## Al2Ti5C3 MAX phase
DFT-r2SCAN results
mass per unit volume: 4.16 g/cm³
energy relative to the most stable decomposition products: 0 meV/atom
cohesive energy (E_coh): 6.18 eV per atom
DOS at the Fermi level: 0.31 per eV per atom

## orthorhombic perovskite neodymium scandate
DFT-r2SCAN results
ε_elec from r2SCAN: 4.53

## CuLaSe2 (space group #14)
DFT-r2SCAN results
maximum directional lattice thermal conductivity at room temperature from the Boltzmann transport equation with r2SCAN: 1.42 W/(m·K)
r2SCAN gain in phonon thermal conductivity at room temperature with all elements monoisotopic: 0.21 %

## Mn4CdSe8 (space group #216)
DFT-r2SCAN results
largest atom-resolved magnetic moment: 3.69 μ_B
Js: 0.54 T
abs((N_↑ − N_↓)/(N_↑ + N_↓)) at EF: 100 %
ferromagnetic stabilization energy relative to the lowest competing magnetic order: 44 meV per magnetic atom

## α-PbO2-type tin dioxide
r2SCAN+rVV10 results
V/N: 11.8 Å^3/atom
experiment: SnO2 (P42/mnm): volume 11.97 Å³/atom (diffraction)

## Ni4Ti3Mg (space group #166)
OFR2 results
formation enthalpy: -0.35 eV per atom

## NiAs-type IrSb(11-20)
DFT-r2SCAN results
specific surface energy: 1.16 J/m^2

## AlMoO3 (space group P21/m), temperature: 300
DFT-HSE06 results
four-phonon scattering fraction for heat-carrying phonons at room temperature (BTE, HSE06): 3.1 %
Λ at κ_cum/κL = 0.5 (HSE06 phonon BTE, 300 K): 52.1 nm